Computed values

formula  symmetry  system  method  remark  result  measured
RbTlI₂  R3m  lead replacing thallium (PbTl), 1/7 substitution  DFT-HSE06  doubtful  calculated electronic gap between occupied and empty levels 0.803 eV; maximum site-projected spin moment 0.501 μB  -
YScSe₂(112̄0) surface  R3m  5.7 Å thick layer  BEEF-vdW  -  workfunction 3.4 eV  -
Ca₂Pd₄Ge₃Si  P4̄m2  neutral germanium on the calcium site (GeCa), 30-atom cell, chemical potentials of the pure elements  DFT-HSE06  doubtful: it includes the strain energy of another functional's geometry  formation enthalpy 3.3 eV  -
Mg₄Ni₅Sn₆  Cm  neutral magnesium vacancy defect (VMg) (site 3 of 4), supercell of 45 atoms  DFT-PBEsol  -  density of states within about 0.4 eV of the Fermi energy 0.492 states/eV per atom  -
Li2HfCl6  R-3  sheet, 3 layers  HSE06+D3  -  conduction band minimum below the vacuum level 3.4 eV  -
La₃Pt₂Si₄  C2/m  neutral lanthanum vacancy defect (VLa) (site 1 of 2), 27-atom cell, chemical potentials of the pure elements  AM05  doubtful: it includes the strain energy of another functional's geometry  formation enthalpy 4.7 eV  -
Al₇NAs₆  R3  magnesium replacing aluminum (MgAl) (site 1 of 3), 1/21 substitution  AK13  doubtful  net magnetic moment of the simulation cell (spin only) 0.998 μB  -
TiRu₂Ni₃Al₄  -  (110)-oriented slab, ≈8 Å thick, Al → Ag substitution at the outermost Al sites  DFT-r2SCAN  -  workfunction 4.6 eV  -
RaTe  -  (110)-oriented slab, ≈13 Å thick, Ra → Ba substitution at the outermost Ra sites  DFT-PBEsol  -  average distance from each atom to its closest neighbor 3.450 Å; z_max − z_min of the atomic positions 9.971 Å; nearest-neighbour distance from a substitution site to the rest of the slab 3.366 Å  -
ScRuNiZn  F-43m  La substituting for Sc, 1 in 8  mBEEF  doubtful: it includes the strain energy of another functional's geometry  substitution energy E_sub 1.4 eV  -
ZrTiSn₂Se₈  P2  -  MS1  doubtful: it includes the strain energy of another functional's geometry  energy relative to the composition-weighted average of ZrSn₃Se₈ and ZrTi₃Se₈ in their P2/m forms 14.06 meV per atom  -
La₄NiPdN₄  Cmmm  -  N12  -  volume per atom 17 Å^3/atom  -
Ti₄C₂GeSn  P6̄m2  zinc replacing tin (ZnSn), 1/4 substitution  BEEF-vdW  -  substitution energy E_sub -0.1 eV  -
CaAg₂Zn₂  I4/mmm  -  DFT-HSE06  -  calculated VBM–CBM gap 0.0 eV  -
scheelite-type YVO₄  I4₁/a  neutral yttrium on the vanadium site (Y_V), supercell of 24 atoms  DFT-PBEsol  -  net magnetic moment of the simulation cell (spin only) 2 μB; maximum site-projected spin moment 0.427 μB  -
Hf₂Mo₂C₃  C2/m  -  DFT-r2SCAN  -  volume per atom 13 Å^3/atom  -
Gd2S3-type Sc2O3  Pnma  (100) surface, 11.2 Å film  HISS  -  calculated VBM–CBM gap 5.1 eV  bulk Sc2O3 (Ia-3): band gap 6.3 eV
Nb₃Ga₂C  P4₁32  vanadium replacing niobium, 1/12 substitution  DFT-HSE06  doubtful: it includes the strain energy of another functional's geometry  substitution energy E_sub 0.3 eV  -
ZrCo₂Ni₄  I4/mmm  -  DFT-PBEsol  without LO-TO splitting  maximum zone-center phonon frequency (no LO-TO splitting) 344 cm-1  -
RhPd₈  I4/mmm  neutral rhodium on the palladium site (RhPd) (next to 10 Pd and 2 Rh), supercell of 27 atoms  DFT-r2SCAN  -  mean outward displacement of first-shell atoms from the defect site -0.013 Å; largest host-atom relaxation distance 0.038 Å  -
Sn₃Ge₂Si₂  P1  aluminum replacing silicon (AlSi) (next to 3 Ge and 1 Si), 1/8 substitution  PET-OMAD-S (machine-learned potential)  -  substitution energy E_sub -0.1 eV  -
chalcopyrite AgInS₂  I4̄2d  zirconium replacing indium (ZrIn), x_Zr = 25%  DFT (LDA)  doubtful: the moment doesn't fit the electron count, so bands are partly filled on this k-mesh  calculated maximum gap around the Fermi energy 0.604 eV; calculated electronic gap between occupied and empty levels 0.000 eV  undoped AgInS2 (chalcopyrite, I-42d): band gap 1.9 eV (298 K, low-temperature form)
Ag₂In₅  I4/mmm  germanium replacing indium (GeIn) (site 2 of 3), 1/25 substitution  DFT-r2SCAN  doubtful: the k-mesh, or the interpolation on it, may be too coarse  unit-cell parameter a 3.170 Å; unit-cell parameter c 32.22 Å  -
GaSe  P6̄m2  gold replacing selenium (AuSe) (site 2 of 2), 1/16 substitution  r2SCAN+D3(BJ)  doubtful: the moment doesn't fit the electron count, so bands are partly filled on this k-mesh  calculated maximum gap around the Fermi energy 0.418 eV; calculated electronic gap between occupied and empty levels 0.000 eV  undoped GaSe (2H epsilon layered hexagonal, P-6m2): band gap 1.96 eV (300 K, photoconductivity spectroscopy)
CaCuSn  Pnma  indium replacing tin (InSn), 1/8 substitution  r2SCAN+SOC  doubtful: it includes the strain energy of another functional's geometry  substitution energy E_sub 0.4 eV  -
HfTi₂In  P4/mmm  lead replacing indium (PbIn), 1/8 substitution  DFT-r2SCAN  -  unit-cell parameter a 4.271 Å; unit-cell parameter c 4.212 Å; mean dopant-site bond length (CN = 12) 3.021 Å; ΔV/V (per-atom volumes) 0.297 %  -
CdO  P3m1  indium replacing cadmium (InCd) (site 2 of 6), 1/24 substitution  DFT-PBEsol  -  calculated electronic gap between occupied and empty levels 0.000 eV  -
V₂MoAu  -  (100)-oriented slab, ~9 Å thick, indexed on the ordered crystal's axes  DFT-PBEsol  doubtful: the cells may be in different spin or electronic states, so their differences needn't come from the stated change  density of states within about 0.2 eV of the Fermi energy 1.009 states/eV per atom  -
SrCaAg(010) surface  C2/m  8.7 Å thick layer  DFT-HSE06  -  calculated VBM–CBM gap 0.0 eV  -
Ca6Au5Cu  Cmmm  -  WC  -  density of states within about 0.4 eV of the Fermi energy 0.636 states/eV per atom  -
inverse spinel NiFe₂O₄  Imma  chromium replacing nickel (CrNi), 1/4 substitution  DFT-PBEsol  doubtful  density of states within about 0.4 eV of the Fermi energy 0.588 states/eV per atom; degree of spin polarisation around EF -71.95 %; net magnetic moment of the simulation cell (spin only) 20 μB; maximum site-projected spin moment 3.272 μB  -
TiGeO₄  Cm  neutral titanium self-interstitial (Tiᵢ), supercell of 36 atoms  PBEsol0  -  calculated maximum gap around the Fermi energy 2.197 eV; calculated electronic gap between occupied and empty levels 1.854 eV  -